[r2SCAN meta-GGA] Pt4Cu3Zn in I4/mmm: bulk modulus = 210 GPa
[r2SCAN+rVV10] SnAg₂TeS₂ in Cmc2₁: bulk modulus = 51 GPa
[r2SCAN meta-GGA] GaPd₂LaSi in P4/nmm: bulk modulus = 119 GPa
[r2SCAN meta-GGA] Ga₄Ni₂CoLa in R3̄m: bulk modulus = 108 GPa
[r2SCAN meta-GGA] AuCrY₂C in P4/mmm: bulk modulus = 105 GPa
[r2SCAN+rVV10] MnRuSe2 in P-4m2: bulk modulus = 37 GPa
[r2SCAN meta-GGA] RuMgScY in P4mm: bulk modulus = 66 GPa
[r2SCAN meta-GGA] Sc2CuSb4 in P-4m2: bulk modulus = 76 GPa
[r2SCAN meta-GGA] ScYBa₂O₅ in Cmc2₁: bulk modulus = 73 GPa
[r2SCAN meta-GGA] Sn₂Ag₂Ca₂Sr in R3̄m: bulk modulus = 40 GPa
[r2SCAN meta-GGA] Mo₆VTa₅ in Immm: bulk modulus = 239 GPa
[r2SCAN meta-GGA] ordered Zr₀.₅Ti₀.₅ in Amm2: bulk modulus = 103 GPa; vs measured: Zr0.5Ti0.5 (alloy, P63/mmc): bulk modulus = 93.4 GPa (298 K, ultrasonic sound velocities)
[r2SCAN meta-GGA] Rh₆MgGe₃P in P6̄m2: bulk modulus = 199 GPa
[r2SCAN meta-GGA] ZrPt5As in P4/mmm: bulk modulus = 203 GPa
[r2SCAN meta-GGA] RhCoZr₄ in I422: bulk modulus = 118 GPa
[r2SCAN+rVV10] C10H16Cl2N4O8 in P-1: bulk modulus = 18 GPa